First-principles data

Q: What does GAM give for Ge4SiC (P3m1) (at 5 GPa)?
A: The atomic volume is 19 A^3/atom.

Q: What does r²SCAN give for Hf3Rh2PdAl3 (P-62m)?
A: The atomic volume is 17 A^3/atom.

Q: What does MS-B86bl give for Ce2GaAl4Si (Amm2)?
A: The atomic volume is 20 A^3/atom.

Task: estimate the r2SCAN+rVV10 result for IrSeBr (Pmmn) (at 1 GPa).
Answer: atomic volume 23 A^3/atom

Q: What does r2SCAN+SOC give for RePd5 (Cmmm) (-1.2% biaxial strain in the (001) plane)?
A: The atomic volume is 15 A^3/atom.

Q: What does r²SCAN give for Li2PbSnS2Se2 (C2)?
A: The atomic volume is 24 A^3/atom.

Task: estimate the GGA-PBEsol result for PbTa5C3Ge3 (P3m1).
Answer: atomic volume 18 A^3/atom

When unstrained ZnTe (F-43m) is measured, the volume is 28.08 Å³/atom (diffraction).
Task: estimate the Stillinger-Weber (force field) result for ZnTe (P6422) (-3.6% biaxial strain in the (11-20) plane) (remark: doubtful: it relaxed to a cell whose proportions differ from the given one's by over 8%).
Answer: atomic volume 27 A^3/atom